DFT results

formula & symmetry & system & method & result & experimental value \\
\hline
Sb$_{2}$Zn & P-3m1 & - & r2SCAN+D4 & theoretical density 5.68 g/cm^3; energy above the convex hull of competing phases 68 meV per atom; N(E$_{F}$) 0.25 per eV per atom & - \\
Al$_{6}$Ni$_{6}$O$_{18}$PtSr & R-3 & - & HSE06 hybrid DFT & heat of formation -2.21 eV/atom & - \\
PbOs2O6 & P-31m & - & HSE06 hybrid DFT & calculated minimum direct energy gap 2.22 eV; theoretical density 8.97 g/cm^3; energy above the convex hull of competing phases -22 meV per atom & - \\
P$_{3}$Ru$_{2}$Ti & Pmn2$_{1}$ & without spin polarization & r2SCAN+rVV10 & atomic volume 14.2 Å³/atom & - \\
MnNbN & P4/nmm & - & r2SCAN meta-GGA & incompressibility 202 GPa & - \\
Al$_{2}$Mo$_{4}$O$_{9}$ & P-3 & - & derived from the RPA on the spins' coupling (on r2SCAN+U's orbitals) & energy gain of the best antiparallel spin arrangement over parallel alignment in the random phase approximation 680 meV per magnetic atom & - \\
L12 PbPd$_{3}$ & - & - & DFT (PBEsol) & atomic volume 16.4 Å³/atom & volume 16.16 Å³/atom (diffraction) \\
FeSiW & F-43m & - & r2SCAN meta-GGA & magnetic moment per atom 0.00 μ_B/atom & - \\
Sn2O4Se & P21 & - & r2SCAN+rVV10 & theoretical density 6.08 g/cm^3; energy above the convex hull of competing phases 80 meV per atom; energy of cohesion 4.60 eV/atom & - \\
CeCoB4 & Pbam & - & r2SCAN meta-GGA & heat of formation -0.52 eV/atom & - \\
Hg2ZnF6 & Cmce & - & r2SCAN meta-GGA & theoretical density 8.71 g/cm^3; energy of cohesion 2.72 eV/atom & - \\
Ba$_{2}$MgN$_{3}$Sm & Cm & - & PET-OMat, harmonic, on a structure that the potential relaxed and DFT didn't & lowest Γ-point optical phonon frequency from a machine-learned potential (negative if imaginary) 45 1/cm; maximum phonon frequency at Γ from a machine-learned interatomic potential (no NAC) 509 1/cm; phonon ω$_{min}$ over cell-doubling q (ML potential, < 0 if imaginary) -13 1/cm; highest phonon wavenumber calculated with a machine-learning force field 553 1/cm & - \\
S$_{6}$Ti$_{2}$V$_{3}$ & R-3 & - & r2SCAN meta-GGA & incompressibility 93 GPa & - \\
Ag$_{3}$BaP & P6$_{3}$/mmc & - & r2SCAN meta-GGA & theoretical density 6.62 g/cm^3; energy above the convex hull of competing phases 335 meV per atom; energy of cohesion 3.00 eV/atom; N(E$_{F}$) 0.59 per eV per atom & - \\
Se$_{4}$Ti$_{2}$Zn & Fd-3m & double counting: fixed, bands: pbesol, kelvin: 600 & PBEsol+DMFT at 600 K with a fixed double counting & proportion of states on the magnetic ions at the poorer edge of the DMFT band gap, defined as 0 if the gap is absent or set by a broad band 0.00 % & - \\
AsGaGe$_{2}$ & R3m & - & r2SCAN meta-GGA & atomic volume 22.9 Å³/atom & - \\